Computed values

crystal, symmetry, theory, remark, net magnetic moment μ [μB/atom], lab value
Si₆C₆H₇, Cm, DFT (r2SCAN), -, 0.0, -
AlHf₂W₃, R3̄m, DFT (r2SCAN), -, 0.0, -
CaCdO₂, R3̄m, hybrid DFT (HSE06), -, 0.0, -
CoZn₂, P3̄m1, DFT (r2SCAN), the magnetic order is undecided, 0.5, -
BeCu₄, I4/m, DFT (r2SCAN), -, 0.0, -
CaGeIr₂Si₂Y₂, Cmcm, DFT (r2SCAN), -, 0.0, -
Co₃S₂Sn₂, R3̄m, DFT (r2SCAN), the magnetic order is undecided, 0.1, "saturation moment per atom 0.1286 μB (single crystal, 2 K, SQUID magnetometry)"
Br₂Ge, Pnma, r2SCAN+rVV10, -, 0.0, -